Simulation summary

Within vdW-DF-cx, rhombohedral Ga3AlP3Sb (R3m) is found to have a calculated bandgap energy of 0.00 eV.

Within WC, K6Hg3O (C2/m) (at 2 GPa) is found to have a density of states within about 0.2 eV of the Fermi energy of 0.422 states/eV per atom.

Within HSE06+BSE, rhombohedral SrAlInSnO6 (R3) is found to have a n_BSE(589 nm) of 2.027.

In6AlAs6Sb (R3m) was studied in rev-vdW-DF2 (remark: doubtful: it includes the strain energy of another functional's geometry), where its enthalpy of formation equals -0.18 eV/atom.

Within vdW-DF-C09, tetragonal Hg2SnSiP4 (I-4) is found to have a calculated direct gap E_g,dir of 0.507 eV.

triclinic PtGe3S4Se2Te2 (P1) was studied in HSE06+D3(BJ), where its calculated direct gap E_g,dir equals 0.748 eV.

Within BEEF-vdW, tetragonal Ni-Zn-Al compound NiZnAl4 (I41/amd) is found to have an enthalpy of formation of -0.21 eV/atom.

Within PBEsol, orthorhombic calcium cadmium oxide (Ca3CdO4) (Pmmm) ((001) biaxial strain, ε = -1.5%) is found to have a static k value of 15.6.

Within HSE06, cubic W-Mn-Mo-Al compound WMnMoAl (F-43m) (lattice fixed to that of WMnFeAl) is found to have a lowest zone-centre optic mode frequency (negative when imaginary) of 245.6 cm^-1.

cubic zinc silicide (Zn2Si) (Fm-3m) was studied in PET-MAD-S 1.6 (machine-learned potential), where its isotropic shear modulus μ (Hill approximation) equals 25.37 GPa, its Young's modulus (Voigt–Reuss–Hill average) equals 68.20 GPa, its elastic constant C11 equals 97.34 GPa, its elastic constant C12 equals 60.84 GPa, its elastic constant C44 equals 31.63 GPa and its ν_VRH equals 0.344.

Within LDA, rhombohedral copper tin chloride (Cu2SnCl6) (R3) (remark: doubtful: it includes the strain energy of another functional's geometry) is found to have an enthalpy of formation of -0.89 eV/atom.

Within r2SCAN, orthorhombic Zn2GaNO2 (Cmc21) is found to have a calculated bandgap energy of 1.57 eV.

orthorhombic V-Ru-Ni-Au compound VRuNiAu (Pmmm) was studied in PET-OMat-S (machine-learned potential), where its bulk modulus K equals 204 GPa.

Within r2SCAN, monoclinic InGaAl2SbAs3 (Cm) is found to have an electron effective mass m* of 0.07 m_0.

Within HSE06, VPd2Zn (P4/mmm) is found to have a calculated bandgap energy of 0.00 eV.

Within SevenNet-0 (machine-learned potential), tetragonal KTiF2Br2 (P4/mmm) is found to have a highest phonon frequency at q = 0 for the cell used in the calculation of 384.9 cm^-1.

orthorhombic Lu2S2BrI (Pmm2) was studied in rVV10, where its enthalpy of formation equals -2.06 eV/atom.

Within HSEsol, rhombohedral rubidium zirconium chloride (Rb2ZrCl6) (R-3) ((11-20) biaxial strain, ε = +3.6%) (remark: doubtful: the cells may differ in a second way, such as a distortion that only some of them made, so their differences needn't come from the stated change) is found to have a calculated bandgap energy of 4.83 eV.

V2CSn MAX phase (P63/mmc) was studied in SevenNet-0 (machine-learned potential), where its volume per atom equals 13.4 Å^3/atom.

In2Ga2AlSb5 (R3m) was studied in HSE06, where its calculated bandgap energy equals 0.30 eV.

Within PBEsol, tetragonal Cs-Cd-Bi compound CsCdBi (P4/nmm) is found to have an elastic constant C33 of 21.77 GPa, an elastic constant C44 of 5.29 GPa, a ν_VRH of 0.272, a longitudinal sound speed in the polycrystalline material of 2.049 km/s, a polycrystalline transverse sound velocity of 1.147 km/s and a Debye temperature Θ_D from the average sound velocity of 113.5 K.

Within r2SCAN, tetragonal InScCu2O2Te2 (P4mm) (at p = 5 GPa) is found to have a unit-cell parameter a of 3.792 Å, a c lattice constant of 9.252 Å, a crystallographic density D_x of 7.165 g/cm^3, a nearest-neighbor distance averaged over all atoms of 2.351 Å, a minimum first-shell coordination distance d_min of Te of 2.579 Å and a first-shell Te bond distance (max.) of 2.619 Å.

Within PBEsol, monoclinic MgGeO3 (C2/m) is found to have a static k value of 8.6. In experiments on MgGeO3 (Pbca), the static permittivity is 6.8 (polycrystal, microwave dielectric measurement).

Within WC, tetragonal Ca-Y compound CaY3 (P4/mmm) is found to have an enthalpy of formation of 0.07 eV/atom.

monoclinic nickel tungsten selenide (NiWSe4) (P2/c) was studied in BEEF-vdW, where its density of states within about 0.4 eV of the Fermi energy equals 0.697 states/eV per atom.

Within SG4, tetragonal Al3PAs2 (I-4m2) ((001) biaxial strain, ε = -2%) is found to have a volume per atom of 21.5 Å^3/atom.

tetragonal ordered Ti0.2Zr0.8 (I4/m) was studied in PET-OMat-S (machine-learned potential), where its bulk modulus K equals 85 GPa.

AlGaSe2 (Cm) (on the lattice of AlGaTe2) was studied in HSE06+D3(BJ), where its calculated bandgap energy equals 1.82 eV.

AlSiTe3 (P-31m) was studied in HSE06, where its calculated direct gap E_g,dir equals 1.873 eV.

Within PET-MAD-S 1.6 (machine-learned potential), trigonal InAl2PN2 (P3m1) is found to have an enthalpy of formation of -0.69 eV/atom.

Within r²SCANh, trigonal sodium lithium cadmium oxide (NaLiCdO2) (P3m1) is found to have a calculated direct gap E_g,dir of 2.257 eV.

Within r²SCAN+D3(BJ), monoclinic indium selenide (InSe) (C2/m) ([001] axis strained uniaxially by -3%) (remark: doubtful: it relaxed to a cell whose proportions differ from the given one's by over 8%) is found to have a lowest zone-centre optic mode frequency (negative when imaginary) of 59.54 cm^-1.